DFT results

When Na4AgCl5 in R-3m is calculated with optPBE-vdW, the volume is 22.5 Å³/atom.
We ran rVV10 on SnWMoS6 in Cm (+1% uniaxial strain along [010]) (remark: without LO-TO splitting) and found that its top optical phonon is 395 cm-1.
We ran r2SCAN on Mn2CoSi in F-43m (on the lattice of Mn2RuSi) (remark: doubtful: a control may not isolate what it is meant to, or may not be quite as described) and found that its net moment is 2.07 μB/atom.
When Al2SSe2 in I41md is calculated with rev-vdW-DF2, the calculated band gap is 2.42 eV.
We ran PBEsol+DMFT on TaRhCo in P6_3/mmc and found that its calculated band gap is 0.00 eV.
We ran MGGAC on CaHfF6 in Fm-3m and found that its calculated smallest direct gap is 8.616 eV.
We ran HSE06 on Ba2HfOS3 in Immm and found that its energy of formation is -2.47 eV/atom.
We ran r²SCAN+SOC on ScHf3Ti2 in Amm2 and found that its calculated band gap is 0.00 eV.
We ran rVV10 on WSnS2Se2 in P-3m1 (on the lattice of VSnS2Se2) and found that its lowest optical phonon at the zone centre (negative if imaginary) is 29.68 cm⁻¹.
When SrRhGe3 in I4mm (at 2.5 GPa) is calculated with PBEsol, the density of states within about 0.2 eV of the Fermi level is 0.340 states/eV per atom.
We ran r²SCAN+rVV10 on TiPt2Se4Te2 in P-3m1 and found that its calculated band gap is 0.00 eV.
When Ra2ZnSeO6 in Fm-3m is calculated with PET-MAD-S 1.6 (machine-learned potential) (remark: doubtful: the cell is unstable against strain in DFT), the shear modulus (Hill average) is 71.75 GPa, the Young's modulus (Hill average) is 183.2 GPa, the elastic constant C11 is 188.7 GPa, the elastic constant C12 is 111.1 GPa, the elastic constant C44 is 108.2 GPa and the Poisson's ratio (Hill average) is 0.277.
When RhPTe in P2_13 is calculated with PET-OMAD-S (machine-learned potential) (remark: without LO-TO splitting), the top optical phonon is 349 cm-1.
When β-Si3N4 (-2% uniaxial strain along [0001]) is calculated with r2SCAN, the lowest optical phonon at the zone centre (negative if imaginary) is 188.8 cm⁻¹, the mean lattice thermal conductivity at 300 K is 195.2 W/(m K), the lattice thermal conductivity across the c axis at 300 K is 132.8 W/(m K), the lattice thermal conductivity along the c axis at 300 K is 320.1 W/(m K) and the mean lattice thermal conductivity at 300 K with a single isotope of each element is 205.4 W/(m K). As measured, unstrained Si3N4 (P63/m) has a thermal conductivity of 20 W/(m K) (ceramic, 298 K, hot-pressed 1900 °C, 4 wt% Y2O3 additive) and a thermal conductivity of 69 W/(m K) (in the basal plane, 300 K). As measured, unstrained Si3N4 (β, P63/m) has a thermal conductivity of 180 W/(m K) (along c, from thermal diffusivity).
When BiSeCl in P2_1/m is calculated with rVV10, the calculated smallest direct gap is 1.360 eV.
We ran PBEsol on HfRuIrSi2 in I-4m2 and found that its elastic constant C33 is 386.9 GPa, its elastic constant C44 is 76.24 GPa, its Poisson's ratio (Hill average) is 0.309, its longitudinal speed of sound in a polycrystal is 5.505 km/s, its transverse speed of sound in a polycrystal is 2.895 km/s and its elastic Debye temperature is 389.3 K.
We ran HSE06 on MgTi2Pt2 in Immm (on the lattice of MgSc2Pt2) and found that its density of states within about 0.2 eV of the Fermi level is 0.496 states/eV per atom, its spin polarisation near the Fermi level is -12.56 % and its largest spin moment on one atom is 1.029 μB.
When Ba2ZrFeO6 in Fm-3m is calculated with PBEsol (remark: doubtful), the bulk modulus is 176 GPa.
We ran PBEsol on Ba2Li3Ge in R-3m and found that its bulk modulus is 15 GPa.
When Si3N in P6_322 is calculated with PBEsol, the calculated band gap is 0.00 eV.
We ran PBEsol on Pb2CdSSe2 in P-3m1 and found that its energy of formation is -0.52 eV/atom.
When Mg2BC2 in I4/mmm is calculated with r2SCAN, the volume is 11.5 Å³/atom.
We ran PBEsol on Li2Zn2AsP in Cm (-1.2% uniaxial strain along [100]) (remark: doubtful) and found that its mean electronic relative permittivity is 12.66 and its long-wavelength refractive index (mean over directions) is 3.558.
When Hf2Ta2CN3 in P4mm is calculated with revTPSS, the volume is 11.2 Å³/atom.